Simulation summary

PW91 run on rhombohedral CaMn4O8 [R-3m, No. 166], (0001) biaxial strain, ε = +1% finished: density of states within about 0.4 eV of the Fermi level = 0.412 states/eV per atom, spin polarisation near the Fermi level = -99.48 %, largest spin moment on one atom = 2.377 μB
PBE run on shandite-type Co3Sn2S2, antiferromagnetic order between adjacent (0001) planes finished: density of states within about 0.4 eV of the Fermi level = 0.531 states/eV per atom, largest spin moment on one atom = 0.253 μB [observed: Co3Sn2S2 (rhombohedral shandite, R-3m): ordered moment = 0.3 μB (for Co, earlier transport measurements as cited)]
SCAN run on tetragonal LuPd4P2 [P42/mnm, No. 136] finished: density of states within about 0.4 eV of the Fermi level = 0.449 states/eV per atom
PBE run on TiMoN [Imma] (remark: doubtful: the average over energy may be far from the value at the Fermi level itself, and can even change the other way) finished: density of states within about 0.4 eV of the Fermi level = 0.594 states/eV per atom
PBEsol run on orthorhombic PbSn3S8 [Cmmm, No. 65] finished: density of states within about 0.4 eV of the Fermi level = 0.256 states/eV per atom
revPBE run on monoclinic Ti5S8 [C2/m, No. 12] finished: density of states within about 0.4 eV of the Fermi level = 0.582 states/eV per atom
PBE run on hexagonal Zr3Al3C5 [P63/mmc, No. 194] finished: density of states within about 0.4 eV of the Fermi level = 0.094 states/eV per atom
PBE run on RuCo2NiSi8 [Pmmm], +1.2% shear strain between [010] and [100] finished: density of states within about 0.4 eV of the Fermi level = 0.345 states/eV per atom
BLYP run on monoclinic Pt3Ni5Ge3Si5 [Pm, No. 6], (001) biaxial strain, ε = +1.5% finished: density of states within about 0.4 eV of the Fermi level = 0.292 states/eV per atom
r2SCAN run on monoclinic MgMnZnN3 [Cc, No. 9], NSP calculation (remark: doubtful) finished: density of states within about 0.4 eV of the Fermi level = 0.579 states/eV per atom
LDA run on trigonal Hf3V2S10 [P-3m1, No. 164], same cell size and shape as Hf3V2Se10 finished: density of states within about 0.4 eV of the Fermi level = 0.404 states/eV per atom, spin polarisation near the Fermi level = 79.03 %, largest spin moment on one atom = 1.170 μB
r2SCAN+D3(BJ) run on hexagonal Pb3C2Ge [P63mc, No. 186] finished: density of states within about 0.4 eV of the Fermi level = 0.256 states/eV per atom
PBEsol run on NbMo7N8 [P3m1], -3% uniaxial strain along [0001] finished: density of states within about 0.4 eV of the Fermi level = 0.413 states/eV per atom, energy relative to the unstrained cell = 18.22 meV/atom, uniaxial stress, positive in tension = -19.22 GPa
rev-vdW-DF2 run on trigonal Zr3MoSe4Te4 [P3m1, No. 156] finished: density of states within about 0.4 eV of the Fermi level = 0.500 states/eV per atom
PBEsol run on hexagonal MoC2 [P63/mmc, No. 194], same cell size and shape as MoB2 finished: density of states within about 0.4 eV of the Fermi level = 0.497 states/eV per atom
r2SCAN run on hexagonal MnPtGa [P63/mmc, No. 194], ferromagnetic finished: density of states within about 0.4 eV of the Fermi level = 0.315 states/eV per atom, spin polarisation near the Fermi level = -5.58 %, largest spin moment on one atom = 4.002 μB
PBE+D3(BJ) run on triclinic PtSSe [P-1, No. 2] finished: density of states within about 0.4 eV of the Fermi level = 0.186 states/eV per atom
vdW-DF-C09 run on hexagonal Ta5MoN6 [P-6m2, No. 187], (0001) biaxial strain, ε = +1.2% finished: density of states within about 0.4 eV of the Fermi level = 0.168 states/eV per atom, energy relative to the unstrained cell = 7.349 meV/atom, mean in-plane stress, positive in tension = 9.213 GPa
LDA run on HfTaSi2O8 [C2/m] (remark: doubtful) finished: density of states within about 0.4 eV of the Fermi level = 0.089 states/eV per atom
LDA run on orthorhombic Ti8CN3 [C222, No. 21], P = 12 GPa finished: density of states within about 0.4 eV of the Fermi level = 0.501 states/eV per atom
PBEsol run on Hf3Ti2Ga3 [P63/mcm], +0.8% biaxial strain in the (0001) plane (remark: doubtful) finished: density of states within about 0.4 eV of the Fermi level = 0.897 states/eV per atom, spin polarisation near the Fermi level = -4.10 %
GFN1-xTB (tight binding) run on W3NbS7Se [P3m1], +2% biaxial strain in the (0001) plane, other dimensions held finished: density of states within about 0.4 eV of the Fermi level = 0.248 states/eV per atom, energy relative to the unstrained cell = 9.054 meV/atom, mean in-plane stress, positive in tension = 3.974 GPa
WC run on W3ZrO8 [P2/m] finished: density of states within about 0.4 eV of the Fermi level = 0.402 states/eV per atom
LDA run on Y2Sc5N7 [R-3m], +1% biaxial strain in the (0001) plane finished: density of states within about 0.4 eV of the Fermi level = 0.047 states/eV per atom, energy relative to the unstrained cell = 3.196 meV/atom, mean in-plane stress, positive in tension = 4.484 GPa